DFT results

RPBE predicts that the (10-13) surface of MoNi2P3 in P-6m2 has an adsorption energy of atomic carbon at the GGA-RPBE level of 2.26 eV, an adsorption energy of atomic oxygen at the GGA-RPBE level of -0.19 eV and a RPBE adsorption energy difference E$_{ads}$(C) − E$_{ads}$(O) of 2.45 eV. PBE predicts that the Pd-terminated Pd/Pt bilayer supported on Au(111) at T = 200 °C has a mean d-band energy of -1.68 eV, a lowest ΔE for place exchange with the second layer of -0.07 eV, a M–CO stretching frequency of atop CO of 482 1/cm and a desorption temp. of 630 K. DFT-r2SCAN gives copper vanadium selenide in P$\bar{4}$3m, #215 a magnetic moment of 0.00 μB/atom. r²SCAN+rVV10 gives the (111) surface of antifluorite Li2Se in Fm-3m an IP of 4.74 eV. DFT-r2SCAN predicts that ZrIrGe in Pnma, #62 (ISPIN = 1) has a D$_{calc}$ of 11.49 g/cm3, a cohesive energy of the solid of 6.50 eV atom⁻¹ and a DOS(E$_F$) of 0.455 per eV per atom. DFT-r2SCAN gives TiIr$_2$Be$_2$ in I4/mmm, #139 a D$_{calc}$ of 12.08 g/cm3, an E$_{hull}$ (compound itself excluded from the hull) of 173 meV/atom, a cohesive energy of the solid of 5.93 eV atom⁻¹ and a DOS(E$_F$) of 0.07 per eV per atom. DFT-PBE gives La$_7$Ac$_2$In$_3$N$_3$ (010) in Cmmm, #65 an electron work function of 2.31 eV. DFT-r2SCAN predicts that Hf$_{10}$N$_{13}$ in C2/m, #12 has a calculated E$_g$ of 0.00 eV. B3LYP-D3(BJ) predicts that HF/trifluoroacetic acid at 250 °C and 10000 Pa (remark: the pressure is the additive's, beside 1,000 Pa of HF) has a helper-assisted transition-state energy on nitride of -0.45 eV and an energy of the additive-mediated transition state on the oxide surface of 0.26 eV. DFT-r2SCAN predicts that aluminum oxide chloride in Pmmn, #59 has a formation enthalpy of -2.64 eV atom⁻¹. As measured, AlOCl (Pmmn) has a formation enthalpy of -794.8 kJ/mol, or -2.746 eV/atom (powder, 298 K, solution calorimetry). r²SCAN+rVV10 gives SrAl2S4 in Cccm a volume per atom of 23.2 Å^3/atom. DFT-r2SCAN gives Bi in Si(001) (Δμ_Br = −0.52 eV) a surface formation energy of 0.857 J/m2, a clearing potential Δμ$_{clear}$ of -1.07 eV, an average surface stress τ$_{avg}$ of 0.0473 N/m, a distance from a phase boundary of 0.54 eV and an energy of the segregated relative to the unsegregated state of -2.36 eV.